Relaxed structures from a DFT study of Cd on Ti's site in BaTiO3 (R3m)

They can include metastable forms and reference structures, such as a clean host or a free molecule. Learned potentials proposed many of the starting structures, and made any amorphous part.

A periodic cell (Ba12CdO36Ti11, charge -2), relaxed in r2SCAN with forces of up to 0.13 eV/Å left:
60
Lattice="-5.6797 6.5584 -4.6628 2.8399 8.198 4.6628 5.6797 6.5584 -4.6628" pbc="T T T"
Ba -0.001 13.123 -9.292
Ba -0.002 9.859 -6.972
O 1.582 12.2 -7.038
O -2.859 9.789 -6.93
O 2.858 9.784 -6.931
O 1.454 17.256 -6.942
Cd 0.008 13.117 -5.792
Ba -2.827 11.474 -4.653
O -2.819 6.535 -4.618
Ba 0.002 6.542 -4.642
O 2.82 6.525 -4.618
O -1.412 8.993 -4.551
O 1.426 8.983 -4.565
O 4.262 9.067 -4.622
Ba 2.836 11.481 -4.639
O 4.255 13.982 -4.57
O 2.856 16.421 -4.562
O 0.012 11.324 -4.468
O 1.53 14.029 -4.466
Ti 0.007 9.77 -3.503
Ti 5.68 9.814 -3.535
Ti 2.89 14.794 -3.527
O 4.109 5.638 -2.376
O 5.67 8.377 -2.384
Ba 0 3.285 -2.328
O -1.374 5.756 -2.259
O 1.381 5.755 -2.261
Ba -2.848 8.185 -2.319
Ba 2.853 8.196 -2.308
O 4.233 10.708 -2.277
Ba 0.004 13.108 -2.314
Ba 5.676 13.113 -2.313
O 0.006 8.176 -2.226
O -1.456 10.637 -2.234
O 1.454 10.638 -2.226
O -2.851 13.101 -2.203
O 2.852 13.117 -2.232
O -1.413 15.597 -2.198
O 1.416 15.628 -2.225
O 4.282 15.61 -2.231
Ti 0.005 6.504 -1.202
Ti -2.843 11.472 -1.225
Ti 2.843 11.511 -1.193
Ti 0.001 16.4 -1.227
Ti 5.68 16.42 -1.206
O -0.004 4.975 0.047
Ba 0.011 9.847 0.009
Ba 5.671 9.84 0.005
O -1.384 12.293 0.037
O 1.438 12.289 0.05
O 7.064 12.269 0.043
O 1.413 2.519 0.051
O 1.422 7.404 0.105
O 2.828 9.823 0.108
O 4.241 12.265 0.061
O 4.151 7.44 0.214
Ti 2.791 8.221 1.14
Ti -0.034 13.136 1.098
Ti 5.716 13.13 1.103
O 1.398 9.019 2.457

A periodic cell (Ba12CdO36Ti11), relaxed in r2SCAN with forces of up to 0.32 eV/Å left:
60
Lattice="-5.6797 6.5584 -4.6628 2.8399 8.198 4.6628 5.6797 6.5584 -4.6628" pbc="T T T"
O -2.851 9.77 -6.945
O 2.843 9.87 -6.945
Cd -0.081 13.32 -5.886
O 0.872 11.466 -5.733
Ba -2.78 11.503 -4.705
O 2.807 6.552 -4.647
O -1.386 9.003 -4.558
O 1.426 9.009 -4.56
O 4.302 9.086 -4.641
O 4.286 13.986 -4.591
O 2.873 16.395 -4.641
O 0.061 11.399 -4.48
Ba 2.987 11.489 -4.535
O 1.542 14.022 -4.512
O -2.932 6.537 -4.45
Ti 5.74 9.826 -3.602
Ti 2.892 14.751 -3.574
Ti 0.019 9.673 -3.474
O 5.781 8.41 -2.463
O 4.09 5.666 -2.427
Ba 2.723 17.901 -2.439
O 1.333 5.774 -2.301
Ba -2.808 8.241 -2.311
O 0.011 8.202 -2.266
Ba 2.868 8.201 -2.339
O -4.176 10.736 -2.327
O -1.384 10.712 -2.302
O 4.291 10.696 -2.257
Ba 0.022 13.138 -2.349
O 2.884 13.11 -2.255
Ba 5.699 13.152 -2.323
O 4.287 15.638 -2.262
O -1.492 5.766 -2.238
O 1.497 10.636 -2.216
O -2.838 13.133 -2.228
O -1.427 15.594 -2.202
O 1.376 15.56 -2.203
Ti -2.847 11.51 -1.265
Ti 0.023 6.501 -1.186
Ti 2.921 11.471 -1.238
Ti -0.027 16.407 -1.237
Ti 5.656 16.455 -1.242
O 1.452 2.556 0.002
O 0.052 4.997 0.016
Ba -0.002 9.857 -0.015
Ba 5.688 9.868 0.003
O 1.417 12.336 0.024
O 7.061 12.288 -0.011
Ba 2.858 14.746 -0.026
O 1.412 7.422 0.052
O 2.828 9.858 0.1
O 4.229 12.278 0.052
O 4.139 7.475 0.193
O -1.408 12.367 0.153
Ti 0.133 13.039 1.044
Ti 2.793 8.252 1.116
Ti 5.71 13.163 1.057
Ba 2.879 11.483 2.32
O 1.379 9.068 2.42
Ba 2.814 8.217 4.635

A periodic cell (Ba12CdO36Ti11), relaxed in r2SCAN with forces of up to 0.25 eV/Å left:
60
Lattice="-5.6797 6.5584 -4.6628 2.8399 8.198 4.6628 5.6797 6.5584 -4.6628" pbc="T T T"
O 1.516 12.195 -7.062
Ba 0.014 9.833 -6.939
O 2.876 9.798 -6.935
O 1.445 17.23 -6.874
Ti -2.915 8.261 -5.846
Cd -0.032 13.118 -5.786
Ba 2.8 11.5 -4.662
Ba -0.023 16.344 -4.66
O -2.797 6.51 -4.611
Ba -0.007 6.574 -4.625
O -4.211 9.033 -4.648
O -1.405 8.965 -4.559
O 1.43 8.989 -4.587
O 4.27 9.075 -4.642
O -0.041 11.311 -4.53
Ba -2.863 11.437 -4.489
O 1.569 13.999 -4.505
O 2.873 16.409 -4.545
O 1.504 18.86 -4.544
Ti -0.025 9.768 -3.529
Ti 5.576 9.843 -3.485
Ti 2.766 14.854 -3.434
O 5.651 8.309 -2.443
Ba 5.682 13.126 -2.351
Ba 0.005 3.303 -2.307
O -1.247 5.744 -2.281
Ba -2.879 8.176 -2.295
Ba 2.821 8.311 -2.313
O 1.446 10.685 -2.268
O 4.276 10.694 -2.334
Ba -0.023 13.136 -2.327
O 4.309 15.606 -2.259
O 0.049 17.922 -2.32
O 1.9 5.728 -2.226
O 0.065 8.154 -2.244
O -1.438 10.61 -2.23
O -2.85 13.07 -2.202
O 2.888 13.109 -2.238
O -1.408 15.582 -2.217
O 1.485 15.563 -2.249
O 3.425 5.789 -2.142
Ti -2.815 11.453 -1.206
Ti 2.744 11.544 -1.199
Ti 5.687 16.428 -1.232
Ti -0.119 6.638 -1.03
Ba 0.022 0.041 -0.017
O 0.059 4.959 0.018
O -1.377 7.377 0.041
Ba 0.001 9.868 0.022
O -1.347 12.283 0.03
O 1.473 12.283 0.023
O 4.267 12.254 0.033
O 5.719 14.67 -0.014
O 1.414 7.409 0.093
O 2.84 9.838 0.074
O 4.149 7.448 0.197
Ti 5.688 13.03 0.888
Ti 2.801 8.251 1.121
Ti -0.057 13.147 1.103
O 1.424 9.049 2.42

A periodic cell (Ba26CdO78Ti25), relaxed in r2SCAN with forces of up to 0.10 eV/Å left:
130
Lattice="-2.8399 11.4772 -4.6628 -8.5196 -1.6396 -9.3255 -5.6797 6.5584 9.3255" pbc="T T T"
O -9.886 8.912 -11.751
O -9.905 4.125 -11.575
Cd -11.398 9.851 -10.463
Ba -8.561 8.215 -9.356
O -8.505 3.321 -9.279
O -9.961 5.733 -9.233
O -11.423 8.052 -9.188
O -7.084 10.683 -9.242
O -14.234 13.127 -9.227
O -12.911 10.728 -9.135
O -9.82 10.733 -9.146
Ti -8.514 1.607 -8.242
Ti -11.37 6.492 -8.222
Ti -8.492 11.536 -8.207
O -8.568 0.151 -7.075
Ba -5.674 9.867 -7.065
Ba -8.528 4.906 -6.994
Ba -11.373 9.861 -6.989
O -9.982 2.532 -6.913
O -7.068 2.5 -6.924
O -11.371 4.918 -6.881
O -5.668 4.907 -6.916
O -12.817 7.383 -6.86
O -9.91 7.387 -6.909
O -7.098 7.378 -6.939
O -8.495 9.802 -6.888
O -12.768 12.322 -6.89
O -9.932 12.322 -6.876
Ti -11.359 3.303 -5.889
Ti -5.686 3.271 -5.915
Ti -8.588 8.232 -5.896
Ti -11.39 13.151 -5.887
Ba -8.524 1.643 -4.661
Ba -5.672 6.516 -4.664
Ba -11.354 6.562 -4.653
O -5.66 11.409 -4.684
Ba -8.529 11.52 -4.652
O -5.661 1.655 -4.585
O -9.913 4.117 -4.568
O -7.113 4.11 -4.587
O -4.224 4.125 -4.58
O -8.503 6.527 -4.582
O -12.727 9.037 -4.556
O -9.931 9.012 -4.597
O -7.117 8.987 -4.617
O -4.193 9.037 -4.55
O -11.323 11.428 -4.557
Ba -14.181 11.485 -4.647
O -15.566 13.914 -4.642
O -12.736 13.923 -4.601
O -9.904 13.949 -4.553
Ti -5.688 9.775 -3.786
Ti -8.504 4.93 -3.579
Ti -2.838 4.916 -3.572
Ti -11.353 9.834 -3.566
Ti -14.251 14.764 -3.572
Ba -11.346 3.299 -2.326
O -8.51 3.252 -2.254
Ba -5.682 3.284 -2.326
O -2.841 3.265 -2.261
O -9.937 5.776 -2.255
O -5.662 8.093 -2.288
Ba -14.181 8.213 -2.322
O -11.315 8.187 -2.252
Ba -8.495 8.196 -2.312
Ba -2.807 8.154 -2.315
O -14.17 13.07 -2.254
Ba -11.379 13.136 -2.335
Ba -5.702 13.255 -2.333
O -4.223 0.854 -2.247
O -7.078 5.725 -2.244
O -4.263 5.724 -2.236
O -12.746 5.768 -2.235
O -12.742 10.668 -2.241
O -9.745 10.654 -2.244
O -6.651 10.656 -2.222
O -8.478 13.077 -2.212
O -12.746 15.598 -2.249
O -5.131 10.722 -2.143
Ti -2.816 1.667 -1.259
Ti -5.661 6.558 -1.262
Ti -11.339 6.566 -1.247
Ti -14.187 11.44 -1.228
Ti -8.644 11.62 -1.033
O -1.415 2.507 0.023
O -11.328 4.9 0.044
Ba -8.521 4.913 -0.003
Ba -2.834 4.913 -0.001
Ba -14.163 4.957 -0.036
O -12.781 7.425 0.044
Ba -11.365 9.842 0.005
Ba -8.537 14.814 0.013
O -4.276 2.474 0.1
O -5.686 4.875 0.098
O -4.262 7.331 0.1
O -9.921 7.401 0.091
O -7.135 7.392 0.095
O -8.492 9.824 0.098
O -12.743 12.333 0.097
O -9.94 12.303 0.059
O -7.129 12.309 0.111
O -11.362 14.73 0.09
Ba -5.708 9.779 0.177
Ti -5.69 3.3 1.088
Ti -8.535 8.194 1.092
Ti -5.72 13.157 1.121
Ti -11.476 13.188 1.174
Ba -11.391 6.543 2.333
Ba -5.694 6.55 2.342
O -7.122 4.114 2.433
O -4.247 4.149 2.437
O -8.53 6.543 2.41
O -9.963 9.032 2.41
Ba -8.531 11.483 2.382
O -7.136 13.945 2.42
O -9.922 13.965 2.425
O -8.518 16.383 2.424
O -7.089 9.028 2.46
O -5.703 11.449 2.471
Ti -8.548 4.936 3.405
Ti -8.495 14.764 3.41
Ti -5.687 9.836 3.455
O -7.059 5.775 4.748
Ba -8.52 8.207 4.659
O -4.278 5.781 4.765
O -5.673 8.196 4.774
O -7.11 10.672 4.777
O -8.516 13.096 4.76
Ti -5.675 6.584 5.747
O -7.108 7.413 7.066

A periodic cell (Ba12CdO36Ti11, charge -2), relaxed in r2SCAN with forces of up to 0.20 eV/Å left:
60
Lattice="-5.6797 6.5584 -4.6628 2.8399 8.198 4.6628 5.6797 6.5584 -4.6628" pbc="T T T"
Ba -0.006 13.131 -9.24
O 1.529 12.234 -7.114
Ba 0.008 9.846 -6.906
Cd -0.005 13.122 -5.767
Ti -2.838 8.208 -5.681
Ti 2.829 8.169 -5.711
O -4.217 9.04 -4.674
O 4.232 9.045 -4.679
O 1.427 18.811 -4.681
Ba 0.006 6.568 -4.584
O -1.456 8.981 -4.631
O 1.453 8.979 -4.631
Ba -2.825 11.504 -4.592
Ba 2.823 11.498 -4.598
Ba 0.004 16.372 -4.595
O 2.859 16.454 -4.641
O 0.009 11.295 -4.517
O 1.57 14.041 -4.529
Ti -2.794 4.906 -3.38
Ti 2.79 4.887 -3.371
Ti 0 9.862 -3.363
Ti 5.668 9.903 -3.402
Ti 2.801 14.75 -3.354
O 4.148 5.653 -2.439
O 5.677 8.354 -2.437
O -1.425 5.717 -2.349
O 1.426 5.698 -2.335
O 0.009 8.149 -2.291
Ba 2.853 8.19 -2.265
O -1.41 10.607 -2.3
O 1.421 10.616 -2.287
O 4.26 10.692 -2.34
Ba 0.005 13.122 -2.28
Ba 5.673 13.139 -2.258
O 2.86 13.161 -2.292
O 1.459 15.605 -2.289
O 4.276 15.616 -2.304
Ba -0.01 3.28 -2.247
Ba -2.851 8.197 -2.24
Ti -0.003 6.613 -1.037
Ti -2.847 11.48 -1.017
Ti 2.836 11.468 -1.038
O -0.002 4.945 -0.012
O -1.373 7.37 0.019
O 1.37 7.366 0.008
O 2.823 9.903 0.019
O -1.431 12.284 -0.045
O 1.443 12.299 -0.037
O 4.239 12.269 -0.01
O 0.008 14.779 -0.038
O 5.672 14.767 -0.014
O 4.096 7.48 0.13
Ba -0.004 9.838 0.086
Ti 2.874 8.191 1.321
O 1.415 4.13 2.306
O 0.014 11.499 2.311
O 5.666 11.459 2.319
O 2.819 6.594 2.37
O 1.406 9.033 2.367
O 4.221 9.026 2.378

A periodic cell (Ba26CdO78Ti25, charge -2), relaxed in r2SCAN:
130
Lattice="-2.8399 11.4772 -4.6628 -8.5196 -1.6396 -9.3255 -5.6797 6.5584 9.3255" pbc="T T T"
Ba -11.35 9.839 -13.75
O -9.765 8.93 -11.505
O -9.924 4.117 -11.367
Cd -11.357 9.839 -10.268
O -8.507 3.314 -9.063
Ba -8.525 8.2 -9.121
O -9.954 5.725 -9.024
O -7.075 10.687 -9.026
O -14.228 13.126 -9.021
O -11.367 8.06 -8.919
O -12.909 10.73 -8.93
O -9.811 10.74 -8.933
Ti -8.506 1.606 -8.032
Ti -11.343 6.503 -7.991
Ti -8.472 11.519 -7.995
O -8.514 0.199 -6.842
Ba -8.512 4.921 -6.783
Ba -11.346 9.843 -6.778
Ba -5.675 9.84 -6.781
O -9.977 2.514 -6.707
O -7.053 2.518 -6.712
O -11.375 4.892 -6.663
O -5.668 4.912 -6.691
O -12.822 7.38 -6.665
O -9.909 7.369 -6.668
O -7.115 7.386 -6.706
O -8.494 9.816 -6.685
O -12.767 12.327 -6.684
O -9.939 12.332 -6.672
Ti -11.356 3.259 -5.686
Ti -5.676 3.279 -5.697
Ti -8.485 8.217 -5.682
Ti -11.389 13.136 -5.682
Ba -8.512 1.633 -4.451
Ba -5.683 6.562 -4.45
Ba -8.52 11.48 -4.452
O -5.649 1.658 -4.368
O -9.911 4.101 -4.355
O -7.115 4.107 -4.364
O -4.231 4.132 -4.363
O -8.512 6.515 -4.356
Ba -11.348 6.562 -4.447
O -12.759 9.032 -4.364
O -9.97 9.031 -4.367
O -7.132 8.989 -4.391
O -4.292 9.003 -4.414
O -11.351 11.441 -4.367
Ba -14.194 11.486 -4.438
O -5.706 11.458 -4.414
O -15.583 13.928 -4.414
O -12.73 13.925 -4.393
O -9.899 13.956 -4.348
Ti -8.516 4.915 -3.361
Ti -2.836 4.925 -3.362
Ti -11.356 9.838 -3.362
Ti -5.65 9.858 -3.368
Ti -14.227 14.762 -3.357
O -4.428 10.558 -2.179
Ba -11.358 3.288 -2.109
Ba -5.679 3.285 -2.112
Ba -14.19 8.205 -2.12
Ba -8.516 8.196 -2.129
Ba -2.829 8.217 -2.113
O -14.166 13.064 -2.051
Ba -11.365 13.118 -2.126
Ba -5.661 13.106 -2.121
O -4.223 0.857 -2.028
O -8.512 3.26 -2.04
O -2.845 3.267 -2.042
O -7.075 5.732 -2.019
O -12.755 5.755 -2.027
O -9.949 5.757 -2.045
O -4.276 5.754 -2.026
O -5.705 8.136 -2.042
O -11.34 8.171 -2.046
O -12.792 10.654 -2.04
O -9.933 10.675 -2.027
O -7.168 10.666 -2.047
O -8.518 13.096 -2.026
O -12.705 15.595 -2.045
Ti -2.815 1.651 -1.027
Ti -11.357 6.551 -1.033
Ti -5.666 6.561 -1.032
Ti -14.198 11.444 -1.019
Ti -8.519 11.483 -1.036
O -1.408 2.498 0.247
O -11.32 4.902 0.246
Ba -8.516 4.914 0.212
Ba -2.831 4.914 0.212
O -12.773 7.415 0.246
Ba -11.359 9.841 0.206
Ba -5.67 9.84 0.203
Ba -8.534 14.764 0.213
O -4.268 2.476 0.317
O -5.678 4.887 0.31
O -9.912 7.393 0.308
O -7.121 7.397 0.307
O -4.254 7.353 0.308
O -8.515 9.813 0.304
O -12.754 12.325 0.296
O -9.974 12.311 0.298
O -7.121 12.316 0.3
O -11.361 14.74 0.301
Ti -5.677 3.281 1.303
Ti -8.516 8.198 1.298
Ti -11.363 13.117 1.298
Ti -5.733 13.145 1.327
Ba -11.369 6.55 2.543
Ba -5.68 6.556 2.549
Ba -8.529 11.48 2.547
O -7.099 4.123 2.646
O -4.235 4.108 2.642
O -8.513 6.545 2.633
O -9.954 9.036 2.631
O -7.081 9.034 2.636
O -9.915 13.95 2.617
O -7.139 13.949 2.636
O -8.521 16.384 2.638
O -5.704 11.456 2.654
Ti -8.523 4.927 3.631
Ti -5.677 9.842 3.628
Ti -8.533 14.768 3.638
Ba -8.51 8.21 4.874
O -7.064 5.762 4.972
O -4.286 5.765 4.977
O -5.686 8.183 4.977
O -7.126 10.676 4.973
O -8.522 13.106 4.971
Ti -5.675 6.565 5.961
O -7.111 7.398 7.302

A periodic cell (Ba12CdO36Ti11), relaxed in HSE06 with forces of up to 0.13 eV/Å left:
60
Lattice="-5.6797 6.5584 -4.6628 2.8399 8.198 4.6628 5.6797 6.5584 -4.6628" pbc="T T T"
O 1.537 12.187 -7.053
Ba 0.019 9.816 -6.962
O 2.874 9.781 -6.921
O 1.467 17.241 -6.852
Ti -2.936 8.268 -5.873
Cd -0.007 13.132 -5.773
Ba 2.803 11.481 -4.665
O -2.795 6.492 -4.598
Ba -0.027 6.571 -4.634
O -4.22 9.032 -4.646
O 1.406 8.991 -4.571
O 4.277 9.079 -4.631
O 4.292 13.936 -4.614
O -1.392 8.963 -4.54
O -0.043 11.305 -4.525
Ba -2.884 11.424 -4.493
O 1.567 14.006 -4.485
O 2.869 16.394 -4.52
O 1.504 18.869 -4.526
Ti -0.023 9.758 -3.569
Ti 5.553 9.824 -3.508
Ti 2.742 14.878 -3.445
O 5.654 8.324 -2.442
Ba 5.677 13.111 -2.37
Ba -0.006 3.308 -2.313
O -1.222 5.755 -2.251
Ba -2.888 8.193 -2.326
Ba 2.804 8.311 -2.329
O 4.273 10.69 -2.332
Ba -0.031 13.127 -2.328
O 0.049 17.901 -2.298
O 1.957 5.727 -2.224
O 3.424 5.783 -2.152
O 0.069 8.143 -2.214
O -1.451 10.619 -2.214
O 1.465 10.693 -2.25
O -2.844 13.056 -2.186
O 2.884 13.099 -2.225
O -1.395 15.582 -2.203
O 1.481 15.561 -2.237
O 4.315 15.606 -2.249
Ti 5.691 16.412 -1.286
Ti -2.823 11.462 -1.238
Ti 2.74 11.562 -1.226
Ti -0.157 6.654 -1.019
O 0.063 4.96 0.034
Ba 5.643 9.812 -0.019
Ba 0.002 9.876 -0.003
O -1.33 12.284 0.045
O 1.481 12.277 0.034
O 4.284 12.259 0.045
O 5.722 14.669 -0.024
O 1.419 7.413 0.114
O 2.844 9.817 0.09
O 4.155 7.451 0.208
Ti 5.693 13.064 0.866
Ti 2.796 8.247 1.08
Ti -0.074 13.15 1.078
O 1.42 9.055 2.431
Ba 2.872 8.245 4.619

A periodic cell (Ba12CdO36Ti11, charge -2), relaxed in HSE06 with forces of up to 0.11 eV/Å left:
60
Lattice="-5.6797 6.5584 -4.6628 2.8399 8.198 4.6628 5.6797 6.5584 -4.6628" pbc="T T T"
Ba 0 13.122 -9.303
Ba -0.003 9.867 -6.993
O 1.593 12.192 -7.031
O -2.855 9.768 -6.906
O 2.856 9.759 -6.906
O 1.47 17.266 -6.92
Cd 0.003 13.113 -5.812
Ba 2.845 11.478 -4.657
O -2.818 6.525 -4.6
O 2.821 6.512 -4.6
O 4.269 9.069 -4.607
O -1.399 8.996 -4.53
O 1.414 8.988 -4.543
O 0.011 11.318 -4.453
O 1.536 14.027 -4.458
O 4.243 13.991 -4.544
O 2.856 16.412 -4.54
Ti 5.675 9.792 -3.575
Ti 2.886 14.801 -3.568
Ti 0.007 9.762 -3.546
O 4.095 5.631 -2.371
O 5.671 8.399 -2.38
Ba -2.851 8.185 -2.337
Ba 2.855 8.2 -2.329
Ba 0.009 13.107 -2.323
Ba 5.674 13.103 -2.333
O -1.361 5.764 -2.234
O 1.364 5.766 -2.236
O 0.005 8.173 -2.204
O -1.464 10.649 -2.217
O 1.464 10.652 -2.204
O 4.216 10.72 -2.249
O -2.844 13.09 -2.188
O 2.846 13.105 -2.211
O -1.399 15.595 -2.183
O 1.405 15.629 -2.208
O 4.287 15.609 -2.214
Ti -2.842 11.474 -1.266
Ti 0.002 16.396 -1.264
Ti 5.68 16.408 -1.25
Ti 0.002 6.506 -1.234
Ti 2.844 11.519 -1.225
Ba 2.839 4.912 -0.016
Ba 0.014 9.855 -0.017
Ba 5.666 9.854 -0.021
Ba 2.842 14.736 0.008
O 1.403 2.522 0.066
O -0.006 4.971 0.067
O 1.435 7.411 0.127
O 2.828 9.808 0.131
O -1.376 12.298 0.054
O 1.431 12.294 0.078
O 4.249 12.274 0.084
O 7.059 12.279 0.058
O 4.147 7.44 0.218
Ti 2.795 8.22 1.103
Ti -0.05 13.145 1.069
Ti 5.734 13.138 1.072
Ba 2.846 11.489 2.313
O 1.393 9.02 2.471

A periodic cell (Ba12CdO36Ti11, charge -1, net moment 1 μB), relaxed in HSE06 with forces of up to 0.15 eV/Å left:
60
Lattice="-5.6797 6.5584 -4.6628 2.8399 8.198 4.6628 5.6797 6.5584 -4.6628" pbc="T T T"
Ba 0.009 13.114 -9.31
O 1.575 12.189 -7.051
Ba 0.03 9.836 -6.99
O 2.856 9.768 -6.925
O -2.808 9.851 -6.902
Cd 0.004 13.118 -5.822
Ba 2.844 11.501 -4.659
Ba -0.007 16.352 -4.701
Ba 0.004 6.537 -4.628
O -2.819 6.55 -4.624
O 4.258 9.073 -4.616
O 1.374 18.774 -4.588
O 2.884 6.482 -4.487
O -1.404 8.99 -4.531
O 1.418 9.001 -4.549
O -0.028 11.313 -4.506
O 1.541 14.027 -4.455
O 4.249 13.987 -4.526
O 2.889 16.401 -4.519
Ti -0.008 9.765 -3.563
Ti 5.681 9.794 -3.573
Ti 2.898 14.786 -3.558
O 4.068 5.833 -2.55
O 5.684 8.407 -2.382
Ba -2.847 8.184 -2.322
Ba 2.825 8.233 -2.309
O -4.199 10.706 -2.261
Ba 0 13.1 -2.337
Ba 5.685 13.096 -2.342
O 1.343 5.737 -2.205
O -1.38 5.765 -2.235
O 0.005 8.175 -2.216
O -1.459 10.65 -2.227
O 1.447 10.682 -2.22
O 4.204 10.725 -2.237
O -2.843 13.091 -2.177
O 2.843 13.112 -2.206
O -1.364 15.632 -2.201
O 1.407 15.649 -2.201
O 4.323 15.575 -2.137
Ti -2.831 11.465 -1.266
Ti -0.006 6.499 -1.237
Ti 2.812 11.513 -1.248
Ti 0.018 16.354 -1.23
Ti 5.718 16.469 -1.25
Ba 2.817 4.923 0.014
Ba 0.008 9.845 -0.026
O -1.365 12.304 0.048
O 1.4 2.533 0.051
O -0.021 4.975 0.083
O 1.433 7.417 0.131
O 2.823 9.816 0.132
O 1.434 12.306 0.079
O 4.271 12.295 0.084
O 4.137 7.43 0.209
Ti 2.784 8.224 1.096
Ti 5.701 12.924 1.112
Ti -0.047 13.154 1.061
Ba 2.834 11.487 2.323
O 1.406 9.028 2.484

A periodic cell (Ba12CdO36Ti11), relaxed in DD-RSH-CAM with forces of up to 0.22 eV/Å left:
60
Lattice="-5.6797 6.5584 -4.6628 2.8399 8.198 4.6628 5.6797 6.5584 -4.6628" pbc="T T T"
O 1.539 12.187 -7.056
Ba 0.01 9.821 -6.957
O 2.867 9.771 -6.917
O 1.476 17.245 -6.852
Ti -2.931 8.265 -5.873
Cd 0.002 13.139 -5.763
O -4.217 9.032 -4.654
Ba 2.796 11.478 -4.665
O -2.8 6.486 -4.593
Ba -0.036 6.579 -4.633
O 1.4 8.993 -4.561
O 4.278 9.084 -4.63
O 4.285 13.94 -4.607
O -1.388 8.972 -4.531
O -0.037 11.304 -4.514
Ba -2.88 11.429 -4.504
O 1.574 14.014 -4.475
O 2.865 16.393 -4.514
O 1.5 18.861 -4.54
Ti -0.021 9.765 -3.566
Ti 5.555 9.824 -3.511
Ti 2.743 14.883 -3.44
O 5.658 8.332 -2.445
Ba 5.677 13.104 -2.379
Ba -0.011 3.31 -2.315
Ba -2.891 8.196 -2.329
Ba 2.803 8.308 -2.327
O 4.275 10.688 -2.337
Ba -0.038 13.127 -2.327
O 0.045 17.886 -2.296
O 2.003 5.716 -2.239
O -1.217 5.76 -2.244
O 3.459 5.759 -2.18
O 0.069 8.149 -2.214
O -1.455 10.62 -2.212
O 1.472 10.695 -2.239
O -2.846 13.053 -2.184
O 2.879 13.091 -2.216
O -1.393 15.584 -2.197
O 1.483 15.562 -2.234
O 4.315 15.611 -2.245
Ti 5.689 16.409 -1.282
Ti -2.824 11.462 -1.241
Ti 2.744 11.56 -1.223
Ti -0.163 6.664 -1.017
O 0.062 4.965 0.029
Ba 5.64 9.808 -0.023
Ba -0.002 9.879 -0.009
O 1.482 12.278 0.032
O 4.281 12.261 0.042
O 5.718 14.659 -0.034
O 1.42 7.417 0.115
O 2.838 9.81 0.097
O -1.337 12.285 0.051
O 4.137 7.454 0.207
Ti 5.698 13.06 0.844
Ti 2.793 8.252 1.083
Ti -0.083 13.143 1.073
O 1.411 9.056 2.432
Ba 2.868 8.246 4.619

A periodic cell (Ba12CdO36Ti11, charge -2), relaxed in DD-RSH-CAM with forces of up to 0.15 eV/Å left:
60
Lattice="-5.6797 6.5584 -4.6628 2.8399 8.198 4.6628 5.6797 6.5584 -4.6628" pbc="T T T"
Ba 0.002 13.122 -9.305
Ba -0.003 9.868 -6.996
O 1.6 12.189 -7.038
O 2.856 9.75 -6.901
O -2.855 9.76 -6.902
O 1.476 17.27 -6.916
Cd 0.003 13.114 -5.814
Ba 2.845 11.478 -4.661
O -2.818 6.52 -4.599
O 2.821 6.507 -4.6
O 4.272 9.071 -4.607
O -1.395 8.997 -4.527
O 1.41 8.988 -4.54
O 0.011 11.311 -4.452
O 1.543 14.03 -4.456
O 4.24 13.995 -4.538
O 2.858 16.408 -4.536
Ti 5.675 9.793 -3.581
Ti 2.887 14.803 -3.568
Ti 0.007 9.762 -3.549
O 4.089 5.627 -2.379
O 5.671 8.408 -2.388
Ba -2.852 8.186 -2.339
Ba 2.856 8.201 -2.331
Ba 0.009 13.107 -2.328
Ba 5.674 13.1 -2.336
O -1.356 5.77 -2.229
O 1.358 5.77 -2.231
O 0.005 8.173 -2.203
O -1.468 10.652 -2.213
O 1.467 10.655 -2.2
O 4.21 10.722 -2.244
O -2.844 13.085 -2.185
O 2.846 13.1 -2.206
O -1.394 15.596 -2.18
O 1.401 15.63 -2.204
O 4.29 15.609 -2.212
Ti -2.841 11.474 -1.267
Ti 0.002 16.394 -1.266
Ti 5.68 16.405 -1.251
Ti 0.002 6.51 -1.237
Ti 2.844 11.519 -1.227
Ba 2.839 4.912 -0.019
Ba 0.014 9.857 -0.019
Ba 5.666 9.853 -0.025
Ba 2.842 14.735 0.008
O 1.399 2.525 0.067
O -0.007 4.97 0.067
O 1.437 7.415 0.131
O 2.825 9.803 0.137
O -1.371 12.3 0.054
O 1.431 12.296 0.08
O 4.25 12.275 0.086
O 7.056 12.28 0.059
O 4.14 7.444 0.218
Ti 2.794 8.22 1.103
Ti -0.05 13.145 1.064
Ti 5.735 13.137 1.068
Ba 2.846 11.491 2.312
O 1.389 9.021 2.472

A periodic cell (Ba12CdO36Ti11, charge -1, net moment 1 μB), relaxed in DD-RSH-CAM with forces of up to 0.15 eV/Å left:
60
Lattice="-5.6797 6.5584 -4.6628 2.8399 8.198 4.6628 5.6797 6.5584 -4.6628" pbc="T T T"
O 1.585 12.201 -7.061
Ba 0.04 9.829 -6.98
O -2.82 9.831 -6.92
O 2.859 9.787 -6.936
Cd -0.017 13.106 -5.82
Ba 2.838 11.5 -4.653
Ba -0.001 6.536 -4.624
O 2.826 6.497 -4.576
O -2.823 6.559 -4.625
O 1.42 9.011 -4.551
O 4.251 9.053 -4.616
O 1.382 18.779 -4.58
O -1.399 8.995 -4.536
O -0.018 11.311 -4.487
O 1.547 14.032 -4.463
O 4.244 13.992 -4.526
O 2.887 16.4 -4.515
Ti 0 9.762 -3.559
Ti 5.683 9.783 -3.577
Ti 2.894 14.781 -3.56
O 4.055 5.784 -2.537
O 5.674 8.409 -2.392
Ba -2.841 8.19 -2.323
Ba 2.824 8.233 -2.291
O -4.198 10.705 -2.256
Ba -0.002 13.086 -2.347
Ba 5.686 13.081 -2.345
O -1.371 5.778 -2.238
O 1.339 5.753 -2.198
O 0.009 8.184 -2.219
O -1.468 10.65 -2.218
O 1.458 10.679 -2.206
O 4.199 10.728 -2.24
O -2.853 13.086 -2.17
O 2.848 13.115 -2.212
O -1.364 15.625 -2.187
O 1.404 15.648 -2.198
O 4.334 15.584 -2.14
Ti -2.836 11.464 -1.262
Ti 5.722 16.49 -1.272
Ti -0.004 6.497 -1.23
Ti 2.826 11.53 -1.237
Ti 0.019 16.32 -1.221
O 1.391 2.533 0.05
Ba 2.831 4.922 0.015
Ba 5.663 9.794 -0.044
Ba 0.013 9.852 -0.03
Ba -2.825 14.74 0.009
O -0.027 4.973 0.074
O 1.432 7.42 0.139
O 2.826 9.808 0.135
O -1.357 12.315 0.05
O 1.439 12.321 0.072
O 4.277 12.31 0.079
O 4.132 7.437 0.219
Ti 2.779 8.223 1.1
Ti -0.049 13.149 1.069
Ti 5.738 12.905 1.17
Ba 2.841 11.493 2.31
O 1.409 9.045 2.477
